Simulation summary

- rutile titanium(IV) oxide (P4₂/mnm, tetragonal), with -1% equibiaxial strain applied parallel to (001): DFT-PBE theoretical largest Eg near the Fermi energy 1.909 eV, theoretical E_gap (HOMO-LUMO) 1.909 eV; vs measured: unstrained TiO2 (rutile, P42/mnm): band gap 3.05 eV (crystalline)
- ordered Mg₀.₃₇₅Zn₀.₆₂₅O (Cm, monoclinic), aluminum substituting for zinc (site 2 of 4), 1 out of 10: DFT-r2SCAN theoretical largest Eg near the Fermi energy 2.108 eV, theoretical E_gap (HOMO-LUMO) 0.000 eV
- ordered Mg₀.₅Zn₀.₅O (P3m1, trigonal), silver substituting for magnesium (site 3 of 3), dopant: Ag, 16.7%: DFT-PBE theoretical largest Eg near the Fermi energy 0.349 eV, theoretical E_gap (HOMO-LUMO) 0.000 eV; vs measured: Mg0.5Zn0.5O (alloy, P63mc): band gap 4.5 eV (film)
- open-framework elemental silicon (Si24): DFT-r2SCAN theoretical largest Eg near the Fermi energy 0.702 eV, theoretical E_gap (HOMO-LUMO) 0.702 eV; vs measured: band gap 1.3 eV (orthorhombic o-Si24 (CAS zeolite type), quasidirect, approximate)
- GaAlO₃ (R3c, rhombohedral), neutral lithium at an interstitial site, 40 atoms per supercell: DFT (LDA) theoretical largest Eg near the Fermi energy 3.865 eV, theoretical E_gap (HOMO-LUMO) 0.000 eV; vs measured: GaAlO3 (alloy, R-3c): band gap 6.45 eV (film, XPS energy-loss onset)
- Mg2ZnO3 (P2/m), In substituting for Zn, 12.5% In: DFT (LDA) theoretical largest Eg near the Fermi energy 2.467 eV, theoretical E_gap (HOMO-LUMO) 0.000 eV
- Zn3S2Se (P3m1), Cl substituting for Se (site 1 of 2), 1 in 8: DFT-PBE theoretical largest Eg near the Fermi energy 1.411 eV, theoretical E_gap (HOMO-LUMO) 0.000 eV
- Rh2O3 (R-3c), neutral H interstitial, 40-atom cell: WC (remark: doubtful: the moment doesn't fit the electron count, so bands are partly filled on this k-mesh) theoretical largest Eg near the Fermi energy 0.322 eV, theoretical E_gap (HOMO-LUMO) 0.000 eV; vs measured: undoped Rh2O3 (corundum, R-3c): optical gap 1.22 eV (298 K, indirect, reflectance)